{"formula": "cubic Ir4Cu3O12", "sg": "Im-3", "case": "double counting: fixed, kelvin: 600", "xc": "PBEsol+DMFT at 600 K with a fixed double counting, paramagnetic", "paramagnetic DMFT band gap [eV]": 0.0, "effective mass enhancement from dynamical mean-field theory": 1.2, "Sommerfeld constant per formula unit calculated within DMFT [mJ/(mol K²)]": 46.8, "maximum persistent local magnetic moment along one axis in the paramagnetic state (DMFT) [μB]": 0.3, "maximum instantaneous local moment along a single axis (DMFT) [μB]": 0.85}
{"formula": "hexagonal Bi3Zr5", "sg": "P63/mcm", "xc": "DFT-PBE", "heat of formation [eV/atom]": -0.3}
{"formula": "orthorhombic InBaO2F", "sg": "Pmma", "xc": "DFT (r2SCAN)", "heat of formation [eV/atom]": -2.7}
{"formula": "LiMg2Rh2Sb", "sg": "Amm2", "xc": "DFT (r2SCAN)", "heat of formation [eV/atom]": -0.5}
{"formula": "Y3Cu3O7", "sg": "Cm", "xc": "DFT (r2SCAN)", "remark": "the magnetic order is undecided", "net magnetic moment μ [μB/atom]": 0.0}
{"formula": "MoFe2B4", "sg": "Immm", "xc": "DFT (r2SCAN)", "atomic volume [Å^3/atom]": 8, "experimental value": "volume 8.47 Å³/atom (diffraction)"}
{"formula": "monoclinic Ni2RbO4", "sg": "P21/m", "xc": "DFT (r2SCAN)", "highest magnetic moment on any atom [μB]": 0.81, "saturation magnetic polarisation Js [T]": 0.13, "energy advantage of parallel spin alignment over the best alternative arrangement [meV per magnetic atom]": 0.0}
{"formula": "monoclinic Sc3Se2Br5", "sg": "C2/m", "xc": "rev-vdW-DF2", "crystallographic density Dx [g/cm³]": 4.14, "decomposition energy ΔEd (compound minus competing phases) [meV atom⁻¹]": 66}
{"formula": "Nb2CS MAX phase", "sg": "P63/mmc", "xc": "r²SCAN+rVV10", "net magnetic moment μ [μB/atom]": 0.0}
{"formula": "RhOCl2", "sg": "Immm", "xc": "r²SCAN+rVV10", "atomic volume [Å^3/atom]": 18}
{"formula": "ScGa3N4", "sg": "Pm-3m", "xc": "DFT (r2SCAN)", "net magnetic moment μ [μB/atom]": 0.0}
{"formula": "hexagonal CoRbF4", "sg": "P-62m", "xc": "r²SCAN+U", "highest magnetic moment on any atom [μB]": 3.07, "saturation magnetic polarisation Js [T]": 0.00, "energy advantage of parallel spin alignment over the best alternative arrangement [meV per magnetic atom]": -95}
{"formula": "monoclinic RhBi2S4Cl", "sg": "C2/m", "xc": "r²SCAN+rVV10", "atomic volume [Å^3/atom]": 22}
{"formula": "cubic CdAu6Gd", "sg": "Fm-3m", "xc": "DFT (r2SCAN)", "bulk modulus B [GPa]": 116}
{"formula": "tetragonal FeTaGe", "sg": "P4/nmm", "xc": "DFT (r2SCAN)", "highest magnetic moment on any atom [μB]": 2.73, "saturation magnetic polarisation Js [T]": 0.00, "magnitude of the spin polarization at the Fermi level [%]": 0.0, "energy advantage of parallel spin alignment over the best alternative arrangement [meV per magnetic atom]": -19.9}
{"formula": "monoclinic CsH4BO4", "sg": "C2", "xc": "r²SCAN+rVV10", "atomic volume [Å^3/atom]": 11}